Crystal  Symmetry  System  Theory  Remark  Calculated band gap [eV]  experiment
Sr0.125Ba0.875Cu2O2  #141  configurationally random alloy  HSE06  -  2.64  -
4Hc-TaSe2  P63mc  -  r2SCAN+rVV10  -  0.00  TaSe2 (P63/mmc): band gap = 0 eV (a metal, no gap)
Zn0.938Ni0.062O  P63mc  random alloy  HSE06  -  2.15  -
BiMnSnO6  #102  -  r2SCAN  -  0.13  -
LaHo3S6  #11  -  r2SCAN  4f levels left out  1.37  -
ZnInAlTe4  #82  configurationally random alloy  HSE06  -  2.09  -
SiSe0.222S1.778  #72  configurationally random alloy  HSE06  -  3.61  -
Fe0.25Nb1.75O5  #15  configurationally random alloy  HSE06  -  2.36  -
Cd0.886Mg0.114Se  F-43m  random alloy  HSE06  -  1.73  -
Mg0.25Ni0.75MoO4  #13  configurationally random alloy  HSE06  -  3.38  -
As0.25Bi1.75S3  #62  configurationally random alloy  HSE06  -  2.05  -
PtS0.514Se1.486  #164  configurationally random alloy  HSE06  -  0.38  -
Mn0.25Pb0.75Se  #225  configurationally random alloy  HSE06  -  0.94  -
Cu2Te2Se5  C2/m  -  r2SCAN+rVV10  -  0.00  -
Y0.75Al1.25O3  #167  configurationally random alloy  HSE06  The cell didn't keep the structure that is given, since its atoms moved up to 1.3 Å from their sites, so its values are those of a distorted form  5.78  undoped Al1.25Y0.75O3 (garnet, Ia-3d): optical gap = 6.4 eV (single crystal)
GeSe0.244Te0.756  #160  configurationally random alloy  HSE06  -  0.77  -